Simulation summary

## LaScO3 in P-6m2
DFT-PBEsol results
remark: without LO-TO splitting
maximum zone-center phonon frequency (no LO-TO splitting): 648 cm-1

## ScAgPdIn in I-4m2, constrained to the ScIrPdIn lattice
DFT-PBEsol results
remark: without LO-TO splitting
maximum zone-center phonon frequency (no LO-TO splitting): 252 cm-1

## TaReS3Te in P3m1
r2SCAN+D3(BJ) results
remark: without LO-TO splitting
maximum zone-center phonon frequency (no LO-TO splitting): 395 cm-1

## Rb2Li2SnO4 in C2/m
DFT-PBEsol results
remark: without LO-TO splitting
maximum zone-center phonon frequency (no LO-TO splitting): 636 cm-1

## Fe2CoPtNi2 in P4mm
PET-OMat-S (machine-learned potential) results
remark: without LO-TO splitting
maximum zone-center phonon frequency (no LO-TO splitting): 267 cm-1

## BiPS2I2 in Pm
PET-OMat-S+D3(BJ) (machine-learned potential) results
remark: without LO-TO splitting
maximum zone-center phonon frequency (no LO-TO splitting): 406 cm-1

## CaY2Cu2Au in I4mm, constrained to the CaY2Pt2Au lattice
MACE-MPA-0 (machine-learned potential) results
remark: without LO-TO splitting
maximum zone-center phonon frequency (no LO-TO splitting): 183 cm-1

## NaAuGeSe2 in P2/c
DFT-r2SCAN results
remark: without LO-TO splitting
maximum zone-center phonon frequency (no LO-TO splitting): 244 cm-1

## CsLiHgSe2 in I-4m2
DFT-PBEsol results
remark: without LO-TO splitting
maximum zone-center phonon frequency (no LO-TO splitting): 280 cm-1

## Rb4AuCl3 in Pm-3m
DFT-r2SCAN results
remark: without LO-TO splitting
maximum zone-center phonon frequency (no LO-TO splitting): 115 cm-1

## Sr2RuAlO6 in Fm-3m
DFT-PBEsol results
remark: not the ground state; without LO-TO splitting
maximum zone-center phonon frequency (no LO-TO splitting): 805 cm-1

## Ag2InBS4 in I-4
r2SCAN+D3(BJ) results
remark: without LO-TO splitting
maximum zone-center phonon frequency (no LO-TO splitting): 607 cm-1

## BiNbO4 in Cmc21, +2.25% uniaxial strain along [010]
DFT-r2SCAN results
remark: without LO-TO splitting
maximum zone-center phonon frequency (no LO-TO splitting): 881 cm-1
measured: unstrained BiNbO4 (Pnna): highest zone-centre phonon 894 cm⁻¹ (powder, Raman scattering at room temperature)

## RbNa2SbO4 in I-42m
DFT-PBEsol results
remark: without LO-TO splitting
maximum zone-center phonon frequency (no LO-TO splitting): 707 cm-1

## Al2In2P3As in P3m1
DFT-r2SCAN results
remark: without LO-TO splitting
maximum zone-center phonon frequency (no LO-TO splitting): 436 cm-1

## LaPdCuZn in R3m
DFT-HSE06 results
remark: without LO-TO splitting
maximum zone-center phonon frequency (no LO-TO splitting): 187 cm-1

## RhGeO4 in Cmmm, +2% [010] uniaxial strain, lateral dimensions fixed
DFT-PBEsol results
remark: without LO-TO splitting
maximum zone-center phonon frequency (no LO-TO splitting): 752 cm-1

## Cs6Au4BrCl in I4/mmm
DFT-PBEsol results
remark: without LO-TO splitting
maximum zone-center phonon frequency (no LO-TO splitting): 103 cm-1

## MgSc2HfO6 in R-3
PET-OMAD-S (machine-learned potential) results
remark: without LO-TO splitting
maximum zone-center phonon frequency (no LO-TO splitting): 649 cm-1

## Y4In3GaSe2 in Pm, ε_[010] = +1.6%, uniaxial
DFT-PBEsol results
remark: without LO-TO splitting
maximum zone-center phonon frequency (no LO-TO splitting): 229 cm-1

## ZnIn2Se4 in P-42m, biaxial ε∥ = -2%, (001) plane
DFT-PBEsol results
remark: without LO-TO splitting
maximum zone-center phonon frequency (no LO-TO splitting): 219 cm-1

## L12 Pt3Al, +1.6% (110) biaxial strain, out-of-plane dimension fixed
DFT (LDA) results
remark: without LO-TO splitting
maximum zone-center phonon frequency (no LO-TO splitting): 220 cm-1

## Rb2CaZnF6 in Fm-3m
r2SCAN+D3(BJ) results
remark: without LO-TO splitting
maximum zone-center phonon frequency (no LO-TO splitting): 506 cm-1

## Cu2GeS3 in Imm2
PET-OMat-S (machine-learned potential) results
remark: without LO-TO splitting
maximum zone-center phonon frequency (no LO-TO splitting): 372 cm-1